Computed values

Zr3C2 in R-3c, (0001) surface, 8.0 Å film by GGA-PBEsol → WF 4.49 eV
GaIn<sub>2</sub>As<sub>3</sub>(11-20) slab in P3m1, 6.3 Å thick film by r²SCAN (remark: doubtful: it includes the strain energy of another functional's geometry) → surface energy σ 0.61 J/m2
C54 TiGe2 in Fddd, (001) surface, 4.4 Å film by GGA-PBE → near-Fermi-level density of states (DOS, window half-width ≈ 0.2 eV) 0.623 states/eV per atom
orthorhombic NiGe(001) slab, 5.7 Å thick film by GGA-PBEsol → near-Fermi-level density of states (DOS, window half-width ≈ 0.2 eV) 0.554 states/eV per atom
NaI in I4/mmm, Sr replacing Na (SrNa), biaxial ε<sub>∥</sub> = -1.2% on (001), doping level 1/16 by WC → calculated maximum gap around the Fermi energy 3.810 eV, calculated E<sub>LUMO</sub> − E<sub>HOMO</sub> 0.000 eV [measured: undoped NaI (phase not stated): band gap = 5.9 eV (Tl-activated, approximate)]
OsSb<sub>2</sub>, (100)-cut slab, thickness ~9 Å, P replacing the outermost Sb atoms by GGA-PBEsol → avg. NN distance r<sub>NN</sub> 2.421 Å, distance between the outermost atomic planes 7.514 Å, substituent–host NN distance in the slab 2.175 Å
Al<sub>2</sub>GaN<sub>3</sub> in Cm, neutral missing N atom (VN) (site 3 of 6), 24-atom supercell by GGA-PBE → calculated maximum gap around the Fermi energy 1.978 eV, calculated E<sub>LUMO</sub> − E<sub>HOMO</sub> 0.000 eV [measured: Al2GaN3 (alloy, P63mc): band gap = 4.87 eV (film, optical transmittance and reflectance)]
half-Heusler SnCuMg(110) slab, 6.6 Å thick film by GGA-PBE → surface energy σ 0.85 J/m2
chalcopyrite MgSiAs<sub>2</sub> by optB88-vdW → formation enthalpy -0.34 eV per atom
GaInSTe(100) slab in Pmn2<sub>1</sub>, 4.1 Å thick film by DFT-LDA → E<sub>vac</sub> − E<sub>VBM</sub> 5.36 eV
IrSi in P2<sub>1</sub>3, Ni replacing Ir (NiIr), 1 of 16 replaced by TPSS (remark: doubtful: it includes the strain energy of another functional's geometry) → substitution energy 0.16 eV
BeGeAs<sub>2</sub> in P3m1 by PET-MAD-S 1.6 (machine-learned potential) (remark: without LO-TO splitting) → ω<sub>max</sub>(Γ) 525 1/cm
NbP in I4<sub>1</sub>md by GGA-PBE → calculated E<sub>LUMO</sub> − E<sub>HOMO</sub> 0.086 eV
Ge3C in P3m1, neutral C vacancy, 36-atom cell by PBE+D3 → near-Fermi-level density of states (DOS, window half-width ≈ 0.4 eV) 0.208 states/eV per atom
Mo<sub>3</sub>Nb<sub>3</sub>C<sub>5</sub>N in P31m, Bi replacing Nb (BiNb), x_Bi = 11.1% by r²SCAN → near-Fermi-level density of states (DOS, window half-width ≈ 0.4 eV) 0.427 states/eV per atom
Sn2PtS2Se4 in Cm, sheet, 1 layer by rev-vdW-DF2 → E<sub>vac</sub> − E<sub>VBM</sub> 5.91 eV